DFT results

With r²SCAN, we obtain for SnZnAg6 (P-1) an ε2^inter(0.5 eV) of 92, an ε2^inter(0.75 eV) of 73, an ε2^inter(1 eV) of 48, an ε2^inter(1.25 eV) of 38, an ε2^inter(1.5 eV) of 24 and an ε2^inter(2 eV) of 12. Calculations on Ba3Sr3Ag2In (P-62m) with r²SCAN yield a density ρ of 4.50 g/cm^3. Calculations on CuAu-I-type IrMn with r²SCAN yield a resistivity–mean free path product along the worst axis of 15.5 ×10⁻¹⁶ Ω m². Calculations on Ba2Pt6GaSi (R-3m) with r²SCAN yield a 11 component of the elastic stiffness tensor in Voigt notation of 183 GPa, a 12 component of the elastic stiffness tensor in Voigt notation of 96.7 GPa, a 13 component of the elastic stiffness tensor in Voigt notation of 85.3 GPa, a 33 component of the elastic stiffness tensor in Voigt notation of 160 GPa, a 44 component of the elastic stiffness tensor in Voigt notation of 20.4 GPa and a 14 component of the elastic stiffness tensor in Voigt notation of -9.6 GPa. With r²SCAN, we obtain for Ga2Ni4LaSr2 (C2/m) an EFG Vzz (Sr) of 2.88 ×10²¹ V/m², a ηQ(Sr) of 0.80, a Sr quadrupolar coupling constant CQ (absolute value) of 21.3 MHz, a highest NQR transition frequency for Sr of 3.35 MHz, an EFG Vzz (La) of -16.8 ×10²¹ V/m² and a ηQ(La) of 0.36. Calculations on BiLi6Sb (R-3m) with r²SCAN yield a me* (∥ ab) of 0.35 mₑ and an electron effective mass along the c axis of 0.34 mₑ. With r²SCAN+rVV10, we obtain for AsPS4 (P-1) a splitting of the top two valence bands of 0.00 eV. With r²SCAN shifted to the HSE06 gap, we obtain for Mo3ZrNa2O12 (C2/c) a nb(589 nm) of 2.14, a RI at 589 nm (vibration direction 38° from a) of 2.20 and a n(589 nm) at 24° from c of 2.23. Calculations on Sn2ZnTb (P4/nmm) with r²SCAN yield a 11 component of the elastic stiffness tensor in Voigt notation of 120 GPa, a 12 component of the elastic stiffness tensor in Voigt notation of 51.9 GPa, a 13 component of the elastic stiffness tensor in Voigt notation of 45.9 GPa, a 33 component of the elastic stiffness tensor in Voigt notation of 91.1 GPa, a 44 component of the elastic stiffness tensor in Voigt notation of 34.6 GPa and a 66 component of the elastic stiffness tensor in Voigt notation of 56.6 GPa. With r²SCAN, we obtain for Nb4B3C2 (Cmcm) an average Bader volume of Nb of 11.6 Å^3, an average Bader volume of B of 8.8 Å^3 and an average Bader volume of C of 11.6 Å^3. With HSE, we obtain for melilite-type Be2Dy2GeO7 (remark: 4f levels left out) a calculated smallest direct gap of 6.34 eV. Calculations on Ni3Fe4 (P6/mmm) with r²SCAN yield a bulk modulus K of 187 GPa. Calculations on CuPtTiMg (F-43m) with r²SCAN yield a CIE L* of 79, a CIELAB red-green coordinate a* of -7, a CIELAB b* (+ yellow, − blue) of 19 and a chroma C* of 20. Calculations on Ni2HoSi2 (I4/mmm) with r²SCAN yield an average volume per atom of 14.6 Å³ per atom. In experiments on it, the volume is 14.77 Å³/atom (diffraction). With r²SCAN+rVV10, we obtain for Y4As2TeSe (P2/m) an optical reflectivity R at 450 nm of 28 %, an optical reflectivity R at 550 nm of 23 %, an optical reflectivity R at 633 nm of 15 % and an optical reflectivity R at 650 nm of 13 %. With r²SCAN+U, we obtain for VSc2MgO6 (P1) a dNN(V–O) of 1.81 Å, a dNN(Mg–O) of 2.01 Å and a dNN(Sc–O) of 2.03 Å. With r²SCAN+U shifted to the HSE06 gap, we obtain for MoTlK2F6 (P21/c) a RI (long-wavelength limit) of 1.61, a high-frequency dielectric constant ε∞ of 2.61, an index of refraction at 589 nm of 1.64, an optical birefringence (λ → ∞) of 0.008, a birefringence (λ = 589 nm) of 0.009 and an Abbe's number of 32. With r²SCAN, we obtain for TaMnRuIr (F-43m) an average volume per atom of 15.0 Å³ per atom. With r²SCAN+U, we obtain for MoSi2O6 (C2/c) a logarithmic volume derivative of the magnetic moment of 0.10 and a bulk modulus B of 110 GPa. With r²SCAN, we obtain for Zn5In (Cmmm) an average volume per atom of 16.2 Å³ per atom. With r²SCAN, we obtain for Na3SbF6 (P21/c) a calculated smallest direct gap of 4.39 eV and a calculated energy gap including spin-orbit interaction of 4.24 eV. With r²SCAN, we obtain for Pt6Pd5Ta (Immm) a real permittivity ε′ at 633 nm of -14 and an imaginary part of the dielectric constant at a wavelength of 633 nm of 27. With r²SCAN + spin-orbit coupling, we obtain for Sc2RaF8 (C2) a r2SCAN Eg w/ SOC of 7.08 eV. Calculations on Ag6Pt (R-3m) with r²SCAN yield a calculated energy gap including spin-orbit interaction of 0.00 eV.